crystal & space group & system & expt. & theory & result \\
\hline
HfTiTe4 & P2/m, monoclinic & under 1.5 GPa & HfTiTe4 (P2/m): c = 6.578 Å (X-ray diffraction, on the paper's own axes) & r2SCAN+D3(BJ) & lattice parameter a 6.477 Å; b-axis length 3.834 Å; unit-cell edge length c 6.660 Å; ρ 7.397 g/cc; average nearest-neighbor distance ⟨d_NN⟩ 2.785 Å; minimum distance from Ti to its nearest neighbors 2.770 Å \\
LaPdSi & P63/mmc & - & - & r²SCAN & lattice parameter a 4.239 Å; unit-cell edge length c 8.692 Å; ρ 6.713 g/cc; average nearest-neighbor distance ⟨d_NN⟩ 2.723 Å \\
NbPd3Zn2 & P4/mmm, tetragonal & - & - & r²SCAN & lattice parameter a 2.853 Å; unit-cell edge length c 10.78 Å; ρ 10.27 g/cc; average nearest-neighbor distance ⟨d_NN⟩ 2.668 Å \\
In5PSb4 & R3m, rhombohedral & - & - & r²SCAN & lattice parameter a 4.547 Å; unit-cell edge length c 55.73 Å; ρ 5.453 g/cc; average nearest-neighbor distance ⟨d_NN⟩ 2.750 Å \\
tetragonal scheelite BiVO4 & I41/a, tetragonal & +1% (001) biaxial strain & unstrained BiVO4 (pucherite, Pbcn): density 6.57 g/cm³ (calculated from X-ray cell); unstrained BiVO4 (tetragonal scheelite type, I41/a): a = 5.147, c = 11.722 Å & r²SCAN & lattice parameter a 5.173 Å; unit-cell edge length c 11.50 Å; ρ 6.994 g/cc; average nearest-neighbor distance ⟨d_NN⟩ 1.848 Å; minimum distance from O to its nearest neighbors 1.726 Å; longest center-to-vertex distance in the O coordination polyhedron 1.726 Å \\
Rb2GeCl5Br & I4mm & - & - & HSE & lattice parameter a 7.262 Å; unit-cell edge length c 10.22 Å; ρ 3.085 g/cc; average nearest-neighbor distance ⟨d_NN⟩ 2.616 Å; mean separation ⟨d⟩ between rubidium and its 12 closest neighbors 3.633 Å \\
CdZn2In2O6 & R3m, rhombohedral & under 2.5 GPa & - & HSE & lattice parameter a 3.430 Å; unit-cell edge length c 42.88 Å; ρ 6.486 g/cc; average nearest-neighbor distance ⟨d_NN⟩ 2.032 Å; minimum distance from O to its nearest neighbors 1.931 Å; longest center-to-vertex distance in the O coordination polyhedron 2.175 Å \\
Sr2SbSnAs & P21/m, monoclinic & - & - & r²SCAN & lattice parameter a 7.125 Å; b-axis length 4.514 Å; unit-cell edge length c 11.29 Å; ρ 4.700 g/cc; average nearest-neighbor distance ⟨d_NN⟩ 2.890 Å; conventional unit cell angle β 107.3 ° \\